Computed values

rev-vdW-DF2 gives GeBi4Te7 (P-3m1) (+2% biaxial strain in the (0001) plane) a strain normal to the (0001) plane of -2.186 %.
GGA-PBE gives Pb2SSe (P-4m2) an electron effective mass of 0.46 m_e.
GGA-PBEsol gives NaW2O4 (Fd-3m, cubic) (at 3 GPa) a theoretical band gap of 0.00 eV.
GGA-PBEsol predicts that In3GaAl2N6 (P3m1, trigonal) (+1.2% biaxial strain parallel to (11-20)) has an electron effective mass of 0.10 m_e.
HSE03 gives PZT 50/50 (Pb2ZrTiO6) (Pmm2, orthorhombic) (-0.5% biaxial strain parallel to (001)) a theoretical smallest direct gap of 3.385 eV.
GGA-PBEsol gives Nb3WO8 (P2/m) a density of states within about 0.4 eV of the Fermi level of 0.436 states/eV per atom.
GGA-PBEsol gives Co2Ag3Cu (P2/m, monoclinic) a density of states within about 0.2 eV of the Fermi level of 0.919 states/eV per atom, a spin polarisation near the Fermi level of -67.16 % and a largest spin moment on one atom of 1.720 μB.
HSE06@PBE predicts that pyrochlore Ir2Pb2O7 (+2% biaxial strain parallel to (111)) has a theoretical smallest direct gap of 0.627 eV.
SevenNet-l3i5 (machine-learned potential) gives VFeIrGe (F-43m, cubic) (remark: not the ground state) a bulk modulus of 197 GPa.
SevenNet-l3i5 (machine-learned potential) predicts that Pb2ZrSnO6 (P4mm) has a volume of 14.7 Å³/atom.
GGA-PBE predicts that ordered GaTe0.5S0.5 (P4/mmm, tetragonal) (at 1 GPa) has a density of states within about 0.2 eV of the Fermi level of 0.314 states/eV per atom and a mean Fermi velocity of 9.456 10⁵ m/s.
GGA-PBEsol gives tantalum pentoxide (Ta2O5) (Pmm2, orthorhombic) a volume of 12.4 Å³/atom. Experimentally, Ta2O5 (Pmmm) has a volume of 12.73 Å³/atom (diffraction).
PW91 predicts that Cu2Co3 (P-3m1) (on the lattice of Cu2Al3) has a density of states within about 0.2 eV of the Fermi level of 1.497 states/eV per atom, a spin polarisation near the Fermi level of -77.40 % and a largest spin moment on one atom of 1.886 μB.
PET-OMat-S+D3(BJ) (machine-learned potential) predicts that ordered Ga0.5Al0.5Sb (Cm, monoclinic) (remark: without LO-TO splitting) has a highest zone-center phonon of 327 cm-1.
GGA-PBE gives Cu2InScO4 (P-3m1, trigonal) (+1.5% biaxial strain parallel to (11-20)) a volume of 13.9 Å³/atom.
GGA-PBE predicts that ordered TiSi0.5Ge0.5 (Pmmm, orthorhombic) (-1.5% biaxial strain parallel to (001)) has a lattice constant a of 3.606 Å, a lattice constant b of 3.731 Å, a lattice constant c of 4.543 Å, a density of 5.336 g/cm³, a mean distance to the nearest neighbour of 2.595 Å and a shortest distance from Si to its first shell of neighbours of 2.595 Å.
GGA-PBEsol gives zinc arsenide (Zn3As2) (Pn-3m, cubic) a lattice constant a of 5.839 Å, a density of 5.771 g/cm³ and a mean distance to the nearest neighbour of 2.528 Å. When it is measured, a = 5.81 Å (diffraction). When Zn3As2 (α, I41cd) is measured, the density is 5.578 g/cm³.
GGA-PBE gives a two-dimensional crystal of VMoTe4 (fixed WMoTe4 cell) (remark: doubtful) a work function of 4.85 eV.
r²SCAN gives ordered Sn0.25Si0.75C (Cm, monoclinic) a volume of 11.8 Å³/atom.
PBE+D3(BJ) predicts that a two-dimensional crystal of Sb2SSeTe (+3% in-plane biaxial strain) has an energy relative to the unstrained cell of 13.83 meV/atom and a mean in-plane stress, positive in tension of 2.456 N/m.
r²SCAN predicts that a sheet of Ga6TeSe2S3 (+1.6% uniaxial strain along a shortest lattice vector, other dimensions held) has an energy relative to the unstrained cell of 1.634 meV/atom and a uniaxial stress, positive in tension of 1.214 N/m.
PBE0@PBE gives a two-dimensional crystal of molybdenum disulfide (MoS2) (fixed MoSe2 cell) an ionization potential of 6.28 eV.
GGA-PBEsol gives TaSiC2 (P3m1, trigonal) (+2.4% biaxial strain parallel to (0001)) a lattice constant a of 3.270 Å, a lattice constant c of 16.26 Å, a density of 7.710 g/cm³, a mean distance to the nearest neighbour of 1.973 Å, a shortest distance from C to its first shell of neighbours of 1.903 Å and a longest distance from C to its first shell of neighbours of 2.133 Å.
GGA-PBE predicts that HfTa2Nb2N5 (I4mm, tetragonal) (+1.5% biaxial strain parallel to (001)) has a theoretical band gap of 0.00 eV.